1. cubic perovskite SnPbO₃: PBEsol calculated minimum vertical band gap 2.444 eV; vs expt.: SnPbO3 (Fd-3m): band gap = 2.8 eV (powder, UV-vis diffuse reflectance)
2. LaSO (space group Cmce), -1.5% [100] uniaxial strain: r2SCAN0 calculated minimum vertical band gap 4.146 eV